DFT results

Formula  Space group  System  Method  Remark  Computed band gap [eV]  expt.
AgCu$_2$SbSe$_4$  I$\bar{4}$2m, No. 121  -  HSE06  doubtful  0.44  -
AlLu$_3$O$_6$  Cmc2$_1$, No. 36  +3.6% biaxial strain in the (100) plane, other dimensions held  HSE06  -  5.54  -
KNaSr2Cl6  R3  -2.4% biaxial strain in the (10-10) plane, other dimensions held  OFR2  -  5.48  -
Ca$_4$Ga$_2$GeIr$_4$Si  I4mm, No. 107  -  HISS+SOC  -  0.00  -
Ir$_3$Mo  P6$_3$/mmc, No. 194  +3% uniaxial strain along [1-100], other dimensions held  PBEsol  -  0.00  -
Lu2GeSe  R-3m  -  r²SCAN  -  0.00  -
Sb$_8$Se$_9$  R$\bar{3}$m, No. 166  +2% biaxial strain in the (0001) plane, other dimensions held  rev-vdW-DF2  -  0.00  -
As$_2$BaZn$_2$  P$\bar{3}$m1, No. 164  -1% biaxial strain in the (0001) plane  HSE06  -  0.76  unstrained As2BaZn2 (tetragonal ThCr2Si2-type (beta), I4/mmm): band gap 0.23 eV (ceramic, four-probe dc conductivity)
Al$_2$As$_4$Ra$_2$Sr  C2/m, No. 12  -  HSE06  -  0.79  -
Nb2MoReS8  P3m1  -  HSEsol  -  0.00  -
C$_{18}$H$_{12}$N$_4$  P$\bar{1}$, No. 2  at 0.5 GPa  rVV10  -  1.37  -
C26H18N4Ni  Cmc21  at 4 GPa  revPBE0  doubtful: the k-mesh, or the interpolation on it, may be too coarse  2.44  -
C$_{16}$H$_{11}$IO  P1, No. 1  at 1 GPa  EV93  -  2.04  -
BiCl$_6$MgRb  P312, No. 149  at 4.5 GPa  r²SCAN0  -  5.90  -
Be2Hg3Se2Te3  R3m  -  HSE06  -  0.45  -
silver hexafluoroantimonate  Fm$\bar{3}$m, No. 225  -  HSEsol  -  3.27  -
Cs$_2$ScSe$_4$Y  P$\bar{3}$m1, No. 164  +3.6% biaxial strain in the (11-20) plane, other dimensions held  WC  -  1.49  -
La3Ni2S6  I4/mmm  +2.4% biaxial strain in the (001) plane, other dimensions held  HSE06  -  0.00  -
Sr2HfPt4Ga3  P-4m2  -  HSE06  -  0.00  -
ordered CdAs$_{0.75}$P$_{1.25}$  P1, No. 1  -  HSE06  -  1.98  -
CdFr$_4$P$_2$  R$\bar{3}$m, No. 166  -  HSE06  -  0.79  -
Al$_2$LaO$_6$Sc  P$\bar{3}$m1, No. 164  +1.5% uniaxial strain along [11-20], other dimensions held  LAK  -  4.20  -
As$_2$In$_6$N$_3$P  P3m1, No. 156  P3m1 order with 8% unlike pairs  PBEsol  -  0.00  -
Hf$_{11}$Ru  Immm, No. 71  -  PBEsol  -  0.00  -